Computed values

| compound | space group | case | theory | result | measured |
|---|---|---|---|---|---|
| tetragonal SrHfO$_3$ | I4/mcm | - | PBE0@PBE | calculated band gap 6.56 eV | SrHfO3 (cubic perovskite, Pm-3m): band gap 6.1 eV |
| FeCoPtNi | Pmmm | - | SCAN | density of states within about 0.2 eV of the Fermi level 0.407 states/eV per atom; spin polarisation near the Fermi level -25.41 %; largest spin moment on one atom 3.166 μB | - |
| YSc2InN4 | Pmmm | +3% biaxial strain in the (100) plane | GGA-PBEsol | mean electron effective mass 0.27 electron masses | - |
| GaTe | - | isolated sheet | PBE0@PBE | calculated band gap 2.69 eV | - |
| trigonal Se | - | +1.6% biaxial strain parallel to (10$\bar{1}$0) | PBEsol+D3(BJ) | energy relative to the unstrained cell 3.492 meV/atom; mean in-plane stress, positive in tension 1.590 GPa | - |
| HfSi$_4$C$_5$ | R3m | - | GFN1-xTB (tight binding) | lowest optical phonon at the zone centre (negative if imaginary) 54.84 cm⁻¹ | - |
| SrGdFe$_4$O$_7$ | P2$_1$ | - | PBE+U | largest spin moment on one atom 6.850 μB | - |
| YScAl$_2$N$_4$ | Pmm2 | biaxially strained by -2.25% in the (100) plane, cell otherwise fixed | PBE0 | calculated smallest direct gap 2.794 eV | - |
| Cs$_4$MgAs$_2$Cl$_{12}$ | R$\bar{3}$m | - | SevenNet-0 (machine-learned potential) | elastic constant C44 2.02 GPa | - |
| TaVO$_5$ | P2/m | - | GGA-PBE | volume 13.1 Å³ per atom | TaVO5 (Pnma): volume 16.19 Å³/atom (diffraction) |
| Nb$_4$As$_2$O | P$\bar{6}$m2 | in the unit cell of Nb$_4$P$_2$O | GGA-PBEsol | mean distance to the nearest neighbour 2.243 Å; mean distance from the As site to its 6 nearest neighbours 2.534 Å | - |
| β-MoB | - | - | GGA-PBE | density of states within about 0.2 eV of the Fermi level 0.457 states/eV per atom; mean Fermi velocity 5.769 10⁵ m/s | - |